First-principles data

crystal; symmetry; case; method; remark; result; expt.
MgZnGe2O6; R3; Li substituting for Mg, 1 in 4; BLYP; doubtful: it includes the strain energy of another functional's geometry; energy of substitution 3.51 eV; -
ordered Zr0.25Ti0.75N; Cmmm, #65; neutral boron interstitial, 32-site supercell, all Δμ = 0 relative to the elemental phases; r²SCAN; doubtful: it includes the strain energy of another functional's geometry; defect formation energy 4.07 eV; -
Pb3Sn2S4Se; R3m, #160; (11-20) face, d_slab = 6.4 Å; WC; -; calculated electronic band gap 0.55 eV; -
HfPtSi (hafnium platinum silicide); Pnma, #62; -; GGA-PBEsol; -; ΔH_f -1.17 eV/atom; -
chalcopyrite-type CuPN2; -; -; HSE06; -; calculated minimum direct band gap 3.687 eV; -
disilver oxide; P42/nnm, #134; at a (001) biaxial strain of -0.8%; GGA-PBEsol; -; cell length a 4.666 angstrom; -
WSSe; -; free-standing 2D crystal; LAK; doubtful; CBM depth below vacuum 3.15 eV; -
CdHgZn2S4; R3m; -; AM05; -; "calculated largest eigenvalue gap in the neighborhood of the Fermi level 0.924 eV; calculated E_LUMO − E_HOMO 0.924 eV"; -
GeHfO4; P21/m; (010) surface, 5.8 Å film; HSE06@PBE; -; valence band maximum below the vacuum level 9.03 eV; -
Pt3Si2 (platinum silicide); Cmcm, #63; -; GGA-PBEsol; -; density of states N(E) averaged over approximately E_F ± 0.4 eV 0.323 states/eV per atom; -
K4ZnP2 (potassium zinc phosphide); R-3m, #166; substitutional silicon impurity at the phosphorus site, 1 out of 8; HSE06; doubtful; "calculated largest eigenvalue gap in the neighborhood of the Fermi level 0.769 eV; net magnetic moment of the simulation cell (spin only) 1 Bohr magnetons"; -
L10 NiPt; P4/mmm; -; r²SCAN; -; "density of states N(E) averaged over approximately E_F ± 0.2 eV 1.034 states/eV per atom; Fermi velocity averaged over the Fermi surface 3.978 10⁵ m/s; electron spin polarization in an energy window around E_F -64.09 %; largest local magnetic moment (spin contribution) 0.987 Bohr magnetons"; Ni0.5Pt0.5 (alloy, Fm-3m): ordered moment = 0.28 μB (for Ni, magnetic diffuse neutron scattering)
Sn2AsPCl2; Pm, #6; -; r²SCAN+D3(BJ); -; "cell length a 6.387 angstrom; unit cell dimension b 4.003 angstrom; length of lattice vector c 6.923 angstrom; conventional-cell β 90.05 degrees"; -
Zr3ClF5; -; free-standing 2D crystal; PET-MAD-S 1.6+D3(BJ) (machine-learned potential); doubtful: the cell and its end members may not have kept one structure; mixing enthalpy ΔH_mix with respect to ZrCl2 and ZrF2 in the same 2D structure -20.02 meV per atom; -
WTi3Se5Te2S; P3m1, #156; -; rVV10; -; "density of states N(E) averaged over approximately E_F ± 0.4 eV 0.485 states/eV per atom; excess enthalpy over a mechanical mixture of P3m1 WTi3Se5Te3 and P3m1 WTi3Se5S3 18.34 meV per atom"; -
Fe-Co-Pd-Ni compound FeCoPdNi; Pmmm, #47; substitutional gold impurity at the nickel site, 25% Au-doped; optB86b-vdW; -; "density of states N(E) averaged over approximately E_F ± 0.4 eV 0.852 states/eV per atom; electron spin polarization in an energy window around E_F -60.65 %; net magnetic moment of the simulation cell (spin only) 21.7 Bohr magnetons; largest local magnetic moment (spin contribution) 2.887 Bohr magnetons"; -
Li2TaNbO6; R3; neutral Li vacancy (site 2 of 2), 40-atom cell, from the pure elements; GGA-PBEsol; -; defect formation energy 5.16 eV; -
umangite (Cu3Se2); -; -; vdW-DF2; doubtful: it includes the strain energy of another functional's geometry; ΔH_f 0.08 eV/atom; formation enthalpy = -94.6 kJ/mol (powder, 298.15 K, EMF)
LaYPt4Si4 (lanthanum yttrium platinum silicide); Cmmm, #65; neutral silicon on the platinum site (site 1 of 2), 30-site supercell, all Δμ = 0 relative to the elemental phases; GGA-PBE; doubtful: it includes the strain energy of another functional's geometry; defect formation energy 1.18 eV; -
ordered GeS0.5Se0.5; P21/m, #11; free-standing 2D crystal, 3-layer slab; rev-vdW-DF2; -; "mean nearest-neighbor separation 2.486 angstrom; thickness t measured between outermost atomic centres 13.38 angstrom; average spacing between adjacent layers 5.377 angstrom"; -
orthorhombic zinc germanium dinitride; Pna21, #33; (0 1 0) face, d_slab = 12.8 Å; GGA-PBEsol; -; calculated electronic band gap 1.65 eV; bulk ZnGeN2 (Pna21): band gap = 3.2 eV
InGa2AlP4; R3m; neutral Al interstitial, 32-atom cell, from the pure elements; GGA-PBEsol; doubtful; defect formation energy 2.76 eV; -
Ti-Ta-Ru-Cu compound Ti3Ta3Ru4Cu2; P-3m1, #164; (10-10) face, d_slab = 7.6 Å; GGA-PBE; -; vacuum work function 3.96 eV; -
Zr2TiSiO8; I-4m2; -; GGA-PBE; -; ΔH_f -3.16 eV/atom; -
fcc La; Fm-3m; Y substituting for La, 1 in 27; r²SCAN; doubtful: the cells may differ in a second way, such as a distortion that only some of them made, so their differences needn't come from the stated change; energy of substitution -0.12 eV; -
PbFCl; P63/mmc, #194; substitutional oxygen impurity at the fluorine site, 25% O-doped; revTPSS; doubtful; "net magnetic moment of the simulation cell (spin only) 0.406 Bohr magnetons; largest local magnetic moment (spin contribution) 0.263 Bohr magnetons"; -
A-type yttrium sesquioxide; P-3m1, #164; (11-20) face, d_slab = 7.3 Å; RPBE; -; specific surface energy 1.24 J/m2; Y2O3 (cubic, Ia-3): mean surface energy = 1.66 J/m² (surface enthalpy)
BiSbTe3; P2/m, #10; -; HSE06; -; calculated electronic band gap 0.35 eV; -
MnN2O6; Pa-3, #205; substitutional iron impurity at the manganese site, 1 out of 4; GGA-PBEsol; -; "net magnetic moment of the simulation cell (spin only) 19 Bohr magnetons; largest local magnetic moment (spin contribution) 4.481 Bohr magnetons"; -
molybdenum sulfoselenide; C2/m, #12; substitutional tellurium impurity at the sulfur site (site 2 of 2), 1 out of 8; PBE+D3(BJ); -; "cell length a 25.91 angstrom; unit cell dimension b 3.230 angstrom; length of lattice vector c 5.592 angstrom; mean distance between the dopant and its 3 nearest neighbours 2.691 angstrom; relative change in mean atomic volume 2.585 %"; -
Sn2Sb2SeTe4; Cm, #8; -; GGA-PBEsol; -; ΔH_f -0.17 eV/atom; -
WC-type niobium(III) nitride; -; (11-20) face, d_slab = 4.4 Å; r²SCAN; doubtful: it includes the strain energy of another functional's geometry; specific surface energy 3.21 J/m2; -